DFT results

Within hybrid DFT (HSE06), Ga4Al2NSb5 (Pm) (remark: doubtful: it includes the strain energy of another functional's geometry) is found to have a ΔE_f of -0.07 eV atom⁻¹.
MgHf3C (Pm-3m) was studied in WC, where its ΔE_f equals -0.35 eV atom⁻¹.
Within DFT (PBEsol), Y2Au3Si (Pmm2) ((100)-plane biaxial strain: +1%) is found to have an average volume per atom of 20.4 A^3/atom.
TiIrCuIn (F-43m) ((111)-plane biaxial strain: -1.6%) was studied in DFT (r2SCAN), where its DOS within ~0.2 eV of E_F equals 0.767 states/eV per atom, its Fermi-surface average of v_F equals 3.162 10⁵ m/s, its strain-induced change in total energy equals 6.563 meV/atom and its average in-plane stress (tensile positive) equals -3.989 GPa.
Nb3MoSe2Te6 (P3m1) was studied in DFT (LDA), where its DOS within ~0.4 eV of E_F equals 0.674 states/eV per atom.
PAs3Te6 (P21/m) was studied in PET-MAD-S 1.6 (machine-learned potential) (remark: without LO-TO splitting), where its maximum zone-center phonon frequency (no LO-TO splitting) equals 298 cm⁻¹.
Zr3Ti3Sn2Ga (P-62m) was studied in HISS+SOC, where its DOS within ~0.2 eV of E_F equals 0.522 states/eV per atom.
CH8AsN3O4 (P2_1/c) (at 4 gigapascals) was studied in r²SCAN+D3(BJ)-ATM, where its calculated minimum direct band gap equals 4.662 eV.
Within DFT (PBEsol), Sn3Zn3Se5Te (P4mm) is found to have a DOS within ~0.4 eV of E_F of 0.217 states/eV per atom.
Within TPSS, Nb2Ga (I4/mmm) is found to have a DOS within ~0.2 eV of E_F of 0.977 states/eV per atom and a Fermi-surface average of v_F of 2.757 10⁵ m/s.
Within DFT (r2SCAN), AgAlGeS4 (C2) is found to have an electron band mass of 0.97 m_0.
Within r²SCAN+D3(BJ), LaInCl6 (C2/c) (on the lattice of YInCl6) (remark: doubtful) is found to have a harmonic mean of the directional hole effective masses of 2.464 m_0.
Within DFT (PBEsol), PdAu (R-3m) ((11-20)-plane biaxial strain: +3%) is found to have a DOS within ~0.2 eV of E_F of 0.692 states/eV per atom, a Fermi-surface average of v_F of 4.990 10⁵ m/s, a strain-induced change in total energy of 22.99 meV/atom and an average in-plane stress (tensile positive) of 7.660 GPa.
MnBAsO (Pmc21) was studied in TM, where its net magnetization equals 0.00 Bohr magnetons per atom.
NbIrGa5 (P4/mmm) was studied in LAK, where its DOS within ~0.2 eV of E_F equals 0.464 states/eV per atom.
Within DFT (PBEsol), ordered Hg0.25Zn0.75Se (P-4m2) is found to have a single-crystal elastic constant C13 of 52.27 GPa, a single-crystal elastic constant C33 of 83.39 GPa, a single-crystal elastic constant C44 of 33.33 GPa, a Hill-averaged Poisson ratio of 0.327, a longitudinal wave speed c_L in a polycrystal of 3.901 km/s and a polycrystalline transverse sound velocity of 1.976 km/s.
Mn3Sn (P6_3/mmc) was studied in DFT (PBEsol), where its mass density equals 8.886 g/cc, its average nearest-neighbor distance ⟨d_NN⟩ equals 2.494 Å, its length of lattice vector a equals 5.367 Å, its c-axis lattice parameter equals 4.248 Å and its average Sn-site bond length (12 nearest neighbors) equals 2.703 Å.
Within PET-MAD-S 1.6 (machine-learned potential), Rb2Cd2AsBi (P4mm) is found to have a single-crystal elastic constant C44 of 10.97 GPa, a Hill-averaged Poisson ratio of 0.248, a longitudinal wave speed c_L in a polycrystal of 2.617 km/s, a polycrystalline transverse sound velocity of 1.515 km/s and a Θ_D (elastic) of 156.5 K.
Z-phase NbCrN (under uniaxial strain of +1% in the [110] direction) was studied in PBEsol+DMFT, where its long-time d-shell moment in the paramagnet (maximum over sites) equals 0.130 Bohr magnetons, its largest instantaneous d-shell moment m_inst equals 1.918 Bohr magnetons and its mass enhancement factor equals 1.224.
Cr5Ni3 (Cmmm) was studied in DFT (PBEsol) (remark: without LO-TO splitting), where its maximum zone-center phonon frequency (no LO-TO splitting) equals 317 cm⁻¹.
NiCdF6 (R-3) was studied in PBEsol+U (remark: doubtful), where its harmonic mean of the directional hole effective masses equals 3.182 m_0.
Within DFT (r2SCAN), half-Heusler YNiBi (F-43m) (+1% biaxial strain in the (001) plane) is found to have a lowest optical-branch frequency at the BZ center (negative for an imaginary mode) of 141.2 cm⁻¹.
Within DFT (PBEsol), MnBiO4 (I4_1/amd) (parallel spin alignment) is found to have a length of lattice vector a of 7.217 Å, a c-axis lattice parameter of 6.382 Å, a mass density of 6.552 g/cc and an average nearest-neighbor distance ⟨d_NN⟩ of 1.815 Å.
Sr2CuNi3P4 (P-4m2) was studied in DFT (PBEsol), where its average volume per atom equals 15.2 A^3/atom.
Ti4NbCo5 (P4/mmm) was studied in SevenNet-0 (machine-learned potential), where its Voigt–Reuss–Hill shear modulus equals 18.15 GPa, its VRH Young's modulus equals 52.54 GPa, its single-crystal elastic constant C11 equals 174.3 GPa, its single-crystal elastic constant C12 equals 159.6 GPa, its single-crystal elastic constant C13 equals 159.5 GPa and its single-crystal elastic constant C33 equals 183.9 GPa.
Mn3ZnC2 (P6_3/mmc) (FM state) was studied in AM05, where its DOS within ~0.4 eV of E_F equals 0.619 states/eV per atom, its spin polarization near the Fermi level equals -9.27 % and its largest local magnetic moment (spin contribution) equals 1.944 Bohr magnetons.
Within hybrid DFT (HSE06), FeSeO (P21/c) (+1.2% biaxial strain in the (100) plane) (remark: doubtful: the k-points may have missed a band edge, or a crossing of bands) is found to have a calculated minimum direct band gap of 3.062 eV.
Within DFT (LDA), HfH4 (C2/c) (at 2 gigapascals) is found to have a DOS within ~0.2 eV of E_F of 0.064 states/eV per atom.
C4H9N7 (P2_1/m) (at 4 gigapascals) was studied in rVV10 (remark: doubtful), where its harmonic mean of the directional hole effective masses equals 6.120 m_0.
YSc3In2N6 (Amm2) ((001)-plane biaxial strain: -2.4%) was studied in rSCAN, where its calculated minimum direct band gap equals 1.224 eV.
Within DFT (r2SCAN), TlIH6 (R-3m) is found to have an average volume per atom of 12.5 A^3/atom.
h-boron nitride (P6_3/mmc) ((0001)-plane biaxial strain: -1.5%) was studied in r²SCAN+rVV10, where its calculated minimum direct band gap equals 4.268 eV. As measured, BN (hexagonal layered, P63/mmc) has a smallest direct gap of 6.36 eV (film, 300 K, photocurrent excitation spectroscopy).